Dy2Ni2Sn (P4/mbm): calculated and measured properties

Lattice constant a. Calculations give 7.362 Å with PBE. Experiment gives 7.303 Å (single crystal, single-crystal X-ray diffraction).

Lattice constant c. Calculations give 3.652 Å with PBE. In the lab it is 3.691 Å (single crystal, single-crystal X-ray diffraction).